Calculated properties

Crystal & Symmetry & System & Method & Volume [Å³ per atom] & experiment \\
\hline
hexagonal LiAgGe & P63/mmc, #194 & - & MACE-MPA-0 (machine-learned potential) & 17.2 & - \\
cubic CdTe & - & uniaxial [110] strain of +0.8% & GGA-PBEsol & 34.3 & unstrained CdTe (F-43m): volume = 34.01 Å³/atom (diffraction) \\